Simulation summary

Task: estimate the HSE06 result for Hf₃Pd₂CuInSn₂ [P3m1].
Answer: calculated band gap Eg 0.31 eV

Task: estimate the r2SCAN+rVV10 result for Ca₇YCu₆O₁₂Cl₄ [Amm2].
Answer: calculated band gap Eg 0.00 eV

Q: What does r2SCAN give for La₅Ni₂Si₃ [P6₃/m]?
A: The calculated band gap Eg is 0.00 eV.

Task: estimate the HSE06 result for Ba₂NdTaO₆ [C2/m] (remark: 4f levels left out).
Answer: calculated band gap Eg 5.04 eV

Q: What does r2SCAN give for Ba3Ag(PF6)8 [F222]?
A: The calculated band gap Eg is 1.32 eV.

Task: estimate the HSE06 result for Li₃In₂AlTe₆ [I-42d].
Answer: calculated band gap Eg 2.55 eV

As measured, Ca2PbO4 (Pbam) has a band gap of 2.94 eV (orthorhombic, powder).
Task: estimate the HSE06 result for Ca₂PbO₄ (calcium plumbate) [Pbam].
Answer: calculated band gap Eg 2.76 eV

Q: What does r2SCAN+rVV10 give for Ag₁₅GaRhSn₇Se₈S₁₆ [P1]?
A: The calculated band gap Eg is 0.46 eV.

Task: estimate the r2SCAN+rVV10 result for Ca₃MgTe₄ [P-3m1].
Answer: calculated band gap Eg 1.90 eV

Task: estimate the HSE06 result for ordered MgIn₀.₂Al₁.₈Te₄ [I-4].
Answer: calculated band gap Eg 2.35 eV

Q: What does r2SCAN+D4 give for SbO₂(OH) [P-1]?
A: The calculated band gap Eg is 2.81 eV.

Q: What does HSE06 give for Sr₄Sc₂O₆Te [I4/mmm]?
A: The calculated band gap Eg is 3.05 eV.

Q: What does HSE06 give for Rb₈Na₃InAl₄F₂₄ [Pm-3m]?
A: The calculated band gap Eg is 5.10 eV.

Task: estimate the DD-RSH-CAM with spin-orbit coupling result for LiSr₄AgAs₂Te₂ [Pmmn].
Answer: calculated band gap Eg 1.69 eV

Task: estimate the HSE06 result for RbKPdTeO5 [P-1].
Answer: calculated band gap Eg 3.63 eV

Q: What does HSE06 give for NiHf7Ge16O48 [P2]?
A: The calculated band gap Eg is 2.54 eV.